Simulation summary

Experiment gives unstrained GaAs (F-43m) a volume of 22.59 Å³/atom (diffraction). With DFT (LDA), we obtain for wurtzite GaAs (-0.5% biaxial strain parallel to (112̄0)) an atomic volume of 22.2 Å³ per atom.
With HSE12s, we obtain for Ga₂Ag₂Y (#139) a calculated band gap of 0.00 eV.
Calculations on Zn₂Cd₄Se₂TeS₃ (#1) with DFT (r2SCAN) yield an electron band mass of 0.14 mₑ.
With DFT-PBEsol, we obtain for Ga₃Ru₂ (#139) (ε_[100] = +1.5%, uniaxial) an atomic volume of 13.7 Å³ per atom.
With optB88-vdW, we obtain for ZnMgLi₂H₆ (#146) a formation energy per atom of -0.21 eV atom⁻¹.
Calculations on Ga₂In₂Se₃Te (#8) with optB86b-vdW yield a calculated band gap of 0.39 eV.
Experiment gives Rb2ZrCl4Br2 (alloy, Fm-3m) an optical gap of 3.78 eV (optical band gap). With RS-DDH, we obtain for Rb2ZrCl4Br2 (I4/mmm) a calculated E_g (direct) of 5.708 eV.
With PET-MAD-S 1.6 (machine-learned potential), we obtain for V₂TiSiC₄ (#25) a transverse elastic wave velocity in the polycrystal of 4.462 km s⁻¹ and a Debye temperature Θ_D from the average sound velocity of 657.7 K.